Calculated properties

Calculations on tetragonal RuNb₃ (P4/mmm, No. 123) with PET-OMAD-S (machine-learned potential) (remark: without LO-TO splitting) yield a highest-frequency Γ mode without LO–TO splitting of 232 cm^-1.
With DFT-r2SCAN, we obtain for monoclinic Ga₃InN₃As (Cm, No. 8) ((010) biaxial strain, ε = +1%) (remark: without LO-TO splitting) a highest-frequency Γ mode without LO–TO splitting of 598 cm^-1.
With PET-OMAD-S (machine-learned potential), we obtain for rhombohedral Ga₃In₄P₂As₅ (R3m, No. 160) (remark: without LO-TO splitting) a highest-frequency Γ mode without LO–TO splitting of 322 cm^-1.
With DFT-r2SCAN, we obtain for 4H-SiC (P6₃mc, No. 186) (remark: without LO-TO splitting) a highest-frequency Γ mode without LO–TO splitting of 928 cm^-1. Experiment gives SiC (3C (zinc blende), F-43m) a highest zone-centre phonon of 797.5 cm⁻¹ (292 K, FTIR reflectance).
Calculations on LuHfNbO6 (P-31c) with SevenNet-0 (machine-learned potential) (remark: without LO-TO splitting) yield a highest-frequency Γ mode without LO–TO splitting of 689 cm^-1.
With r2SCAN+D3(BJ), we obtain for monoclinic Bi₄Se₄I₃Cl (Cm, No. 8) (remark: without LO-TO splitting) a highest-frequency Γ mode without LO–TO splitting of 189 cm^-1.
Calculations on rhombohedral GaZr₂N (R3̄m, No. 166) with PET-OMat-S (machine-learned potential) (remark: without LO-TO splitting) yield a highest-frequency Γ mode without LO–TO splitting of 502 cm^-1.
With PBEsol0+SOC, we obtain for tetragonal Cd₂RbCsP₂ (P4mm, No. 99) ((001) biaxial strain, ε = +0.8%) (remark: without LO-TO splitting) a highest-frequency Γ mode without LO–TO splitting of 255 cm^-1.
Calculations on tetragonal Mo₅W₂Al (I4/mmm, No. 139) with DFT-r2SCAN (remark: without LO-TO splitting) yield a highest-frequency Γ mode without LO–TO splitting of 324 cm^-1.
Calculations on Cs2ThBr5I (I4mm) (-1.6% uniaxial strain along [100]) with DFT-HSE06 (remark: without LO-TO splitting) yield a highest-frequency Γ mode without LO–TO splitting of 188 cm^-1.
Calculations on Mg5SSe4 (Immm) (at 4 GPa) with DFT-r2SCAN (remark: without LO-TO splitting) yield a highest-frequency Γ mode without LO–TO splitting of 338 cm^-1.
With DFT-r2SCAN, we obtain for tetragonal LaNaGeO₄ (P4/nmm, No. 129) (at the lattice parameters of NaLaHfO₄) (remark: without LO-TO splitting) a highest-frequency Γ mode without LO–TO splitting of 784 cm^-1.
With DFT-PBEsol, we obtain for rhombohedral PbSrF₆ (R3̄, No. 148) (sheared by +6.75% between the [11̄00] and [112̄0] axes) (remark: without LO-TO splitting) a highest-frequency Γ mode without LO–TO splitting of 536 cm^-1.
With DFT-PBEsol, we obtain for orthorhombic CuBaAs₂ (Cmcm, No. 63) ((001) biaxial strain, ε = -0.5%) (remark: without LO-TO splitting) a highest-frequency Γ mode without LO–TO splitting of 201 cm^-1.
Calculations on cubic In₈PdNi₃ (Pm3̄m, No. 221) with DFT-HSE06 (remark: without LO-TO splitting) yield a highest-frequency Γ mode without LO–TO splitting of 187 cm^-1.
With DFT-PBEsol, we obtain for cubic Zr₂Lu₂Se₇ (Fd3̄m, No. 227) (remark: without LO-TO splitting) a highest-frequency Γ mode without LO–TO splitting of 238 cm^-1.